Calculated properties

ZrSnO4 (Cmmm)
functional: HISS
remark: without LO-TO splitting
top optical phonon: 806 cm⁻¹

Mo₃Ta₂ (I4/mmm, #139)
functional: SevenNet-0 (machine-learned potential)
remark: without LO-TO splitting
top optical phonon: 173 cm⁻¹

PbSnO3 (R-3c)
functional: PBEsol
remark: without LO-TO splitting
top optical phonon: 715 cm⁻¹

Ag5Cu (Pmmm)
functional: PBEsol
remark: without LO-TO splitting
top optical phonon: 185 cm⁻¹

Zr4InO2Se (P-6m2)
functional: SevenNet-0 (machine-learned potential)
remark: without LO-TO splitting
top optical phonon: 413 cm⁻¹

AlGe₅Ni₄Ru₂ (I4/mmm, #139)
functional: r2SCAN
remark: without LO-TO splitting
top optical phonon: 317 cm⁻¹

C₇Ge₅Ti₂ (R3m, #160), -1.2% biaxial strain in the (0001) plane
functional: PBEsol
remark: without LO-TO splitting
top optical phonon: 770 cm⁻¹

GaInO₃ II, +1.5% shear strain between [0001] and [11-20]
functional: r²SCAN+D4
remark: without LO-TO splitting
top optical phonon: 681 cm⁻¹

ordered InAs₀.₈Sb₀.₂ (I4̄, #82)
functional: WC
remark: without LO-TO splitting
top optical phonon: 221 cm⁻¹

Al₃AsP₂ (Imm2, #44)
functional: r2SCAN
remark: without LO-TO splitting
top optical phonon: 438 cm⁻¹

ordered Pd₂Ge₀.₅Si₀.₅ (P4/mmm, #123)
functional: PBEsol
remark: without LO-TO splitting
top optical phonon: 367 cm⁻¹

Bi₂Se₃ (P3̄m1, #164)
functional: r²SCAN+D3(BJ)
remark: without LO-TO splitting
top optical phonon: 185 cm⁻¹
observed: Bi2Se3 (R-3m): highest zone-centre phonon = 174.5 cm⁻¹ (single crystal, Raman scattering)

CsCl-type InPd, -2% biaxial strain in the (111) plane
functional: PBEsol
remark: without LO-TO splitting
top optical phonon: 166 cm⁻¹

Mg₂Pb₂SeTe₃ (P4̄m2, #115)
functional: r2SCAN
remark: without LO-TO splitting
top optical phonon: 263 cm⁻¹

Pd₂Tl₃ (P3̄m1, #164), -2.4% biaxial strain in the (10-10) plane, other dimensions held
functional: r2SCAN
remark: without LO-TO splitting
top optical phonon: 170 cm⁻¹

alpha-Cr₂Zr
functional: SevenNet-l3i5 (machine-learned potential)
remark: without LO-TO splitting
top optical phonon: 316 cm⁻¹

ordered MgS₀.₅Se₀.₅ (R3̄m, #166)
functional: PBEsol
remark: without LO-TO splitting
top optical phonon: 346 cm⁻¹

Li₂S₂Se₂SiZn (C2, #5)
functional: r2SCAN
remark: without LO-TO splitting
top optical phonon: 512 cm⁻¹

GeBiTe3 (R-3)
functional: r²SCAN+D3(BJ)-ATM
remark: without LO-TO splitting
top optical phonon: 289 cm⁻¹

Ba2Cu2STeSe (Cm), +2% biaxial strain in the (001) plane
functional: HSE06
remark: without LO-TO splitting
top optical phonon: 247 cm⁻¹

NbNi3 (Pmmn), +1% uniaxial strain along [010]
functional: PBEsol
remark: without LO-TO splitting
top optical phonon: 268 cm⁻¹

AlTe (Fm3̄m, #225)
functional: PET-OMat-S (machine-learned potential)
remark: without LO-TO splitting
top optical phonon: 135 cm⁻¹

BeO₄Zn₃ (I4̄2m, #121), at 7.5 GPa
functional: r2SCAN
remark: without LO-TO splitting
top optical phonon: 727 cm⁻¹

CrIrTa₂ (P4/mmm, #123), at 8 GPa
functional: HSE06
remark: without LO-TO splitting
top optical phonon: 309 cm⁻¹